Computed values

According to DFT-PBE, hexagonal Be₂YN₂Cl (P-6m2, No. 187) (-0.8% (0001) biaxial strain) has an average volume per atom of 12 Å³/atom.
At the HSE06@PBE level, orthorhombic GeO₂ (Pccn, No. 56) shows a theoretical direct band gap of 5.196 eV. In the lab, GeO2 (rutile, P42/mnm) shows a band gap of 4.6 eV.
At the DFT-PBEsol level, tetragonal MnFePdNi₉ (P4mm, No. 99) shows a magnetization M of 1.0 μB per atom.
According to HSE06@PBE, a sheet of CdZnCl₄ (under an in-plane biaxial strain of +2%) has a theoretical E_gap of 5.3 eV.
According to DFT-PBEsol, Lu2CuGa8 (P4/mmm) has a DOS within ~0.4 eV of EF of 0.373 states/eV per atom.
At the PBE0@PBE level, MgS (P63mc) shows a theoretical direct band gap of 5.199 eV.
At the DFT (LDA) level, orthorhombic TiBi₂S₆ (Fdd2, No. 43) (+1.5% (001) biaxial strain, out-of-plane dimension fixed) (remark: doubtful: it relaxed to a cell whose proportions differ from the given one's by over 8%) shows an energy difference ΔE with respect to the unstrained lattice of 1.449 meV per atom and a ⟨σ∥⟩ (tension positive) of 0.529 GPa.
According to DFT-PBEsol, orthorhombic Cd₅Ga₃ (Pmmm, No. 47) (+1% (010) biaxial strain) has a cell parameter a of 3.010 Å, a b of 4.121 Å, a lattice constant c of 13.12 Å, a density of 7.869 g/cm³, an average nearest-neighbour interatomic distance of 3.003 Å and a min. Ga–1NN distance of 2.995 Å.
According to DFT-r2SCAN, MgZn3O4 (P3m1) (remark: doubtful: it includes the strain energy of another functional's geometry) has a formation energy of -1.9 eV per atom.
At the DFT-PBE level, tetragonal FeGa₃ (P4₂/mnm, No. 136) (+2% (001) biaxial strain, out-of-plane dimension fixed) (remark: doubtful) shows a me* of 1.24 m_0.
According to MACE-MPA-0+D3(BJ) (machine-learned potential), orthorhombic Sn₃ZnO₄ (Pmm2, No. 25) (-2.25% (001) biaxial strain) has an energy difference ΔE with respect to the unstrained lattice of 8.139 meV per atom and a ⟨σ∥⟩ (tension positive) of -3.249 GPa.
According to DFT-PBE, rutile MoO2 (P42/mnm) (+2.4% uniaxial strain along [001]) has an average volume per atom of 12 Å³/atom. In experiments on unstrained MoO2 (P42/mnm), the volume is 11.02 Å³/atom (diffraction).
According to PBE0@PBE, GeSiO4 (Pmma) has a theoretical direct band gap of 6.853 eV.
At the rev-vdW-DF2 level, monoclinic MgSn₃O₄ (Cm, No. 8) (remark: doubtful) shows a lattice constant c of 11.52 Å.
At the DFT-PBEsol level, purple plague (AuAl₂) shows a DOS within ~0.2 eV of EF of 0.303 states/eV per atom and a mean Fermi velocity ⟨vF⟩ of 10.88 10⁵ m/s.
At the DFT-PBEsol level, a sheet of CdNi₂Br₆ (uniaxially strained in-plane by -1%, normal to a shortest lattice vector) shows an electron affinity χ of 5.2 eV.
At the DFT-PBE level, orthorhombic WTi₂VO₈ (Pmmm, No. 47) (in the WNb₂VO₈ lattice) shows a DOS within ~0.4 eV of EF of 0.469 states/eV per atom and a degree of spin polarisation around EF of 54.35 %.
According to DFT-PBE, rhombohedral Ge₂SeTe (R-3m, No. 166) has an average volume per atom of 25 Å³/atom.
According to r²SCAN+rVV10, Fe8Co7Ni (P4/mmm) (-1% biaxial strain in the (001) plane) has a DOS within ~0.4 eV of EF of 0.495 states/eV per atom, a degree of spin polarisation around EF of -53.73 % and a largest local magnetic moment (spin contribution) of 3.048 Bohr magnetons.
At the DFT-PBEsol level, monoclinic LaP₃O₈ (Cm, No. 8) shows a theoretical E_gap of 4.1 eV.
At the DFT-PBE level, hexagonal Li₆CS (P-6m2, No. 187) (-1.5% (0001) biaxial strain) shows a cell parameter a of 3.933 Å, a lattice constant c of 7.234 Å, a density of 1.469 g/cm³, an average nearest-neighbour interatomic distance of 2.160 Å, a min. S–1NN distance of 2.271 Å and a maximum first-shell bond length around sulfur of 2.741 Å.
At the PET-OMat-S (machine-learned potential) level, trigonal HfTi₃AlN₃ (P-3m1, No. 164) (under uniaxial strain of +2.4% in the [0001] direction) shows an energy difference ΔE with respect to the unstrained lattice of 5.413 meV per atom and a tension-positive uniaxial stress of 6.120 GPa.
According to DFT-PBEsol, monoclinic Cd₆S₃Se₂Te (P2/m, No. 10) has a DOS within ~0.4 eV of EF of 0.119 states/eV per atom.
At the CHGNet 0.3.0 (machine-learned potential) level, half-Heusler GdPtSb shows a lowest optical phonon frequency at Γ (imaginary shown as negative) of 84.92 cm-1.
According to DFT-PBE, cubic Ba₃SrO₄ (Pm-3m, No. 221) has a hole effective mass mh* harmonically averaged over directions of 0.977 m_0.
According to DFT-PBEsol, InCuO (C2/c) (at 5 GPa) has an average volume per atom of 16 Å³/atom.
At the DFT-PBEsol level, tetragonal Hf₂SnSiO₈ (I-4m2, No. 119) (-1.5% (110) biaxial strain) shows an average volume per atom of 12 Å³/atom.
At the PBEsol+U level, rhombohedral CdInAlO₄ (R3m, No. 160) shows a me* of 0.22 m_0.
At the LAK level, TiNbO4 (Cmmm) (remark: doubtful: it includes the strain energy of another functional's geometry) shows a formation energy of -3.0 eV per atom.
At the DFT-PBEsol level, hexagonal AlN (P6₃/mmc, No. 194) shows a S-wave velocity of the polycrystalline material of 6.862 km s⁻¹ and a θD from elastic constants of 1107 K. As measured, AlN (P63mc) has a transverse speed of sound of 6.4 km/s (from the single-crystal elastic constants) and a Debye temperature of 1150 K (298 K).
According to DFT-PBE, orthorhombic TiSi₂O₆ (C222, No. 21) has an average volume per atom of 16 Å³/atom.
At the LDA (VWN) level, tetragonal MnSn₂ (I4/mcm, No. 140) (-2.25% (100) biaxial strain) shows a magnetization M of 0.6 μB per atom.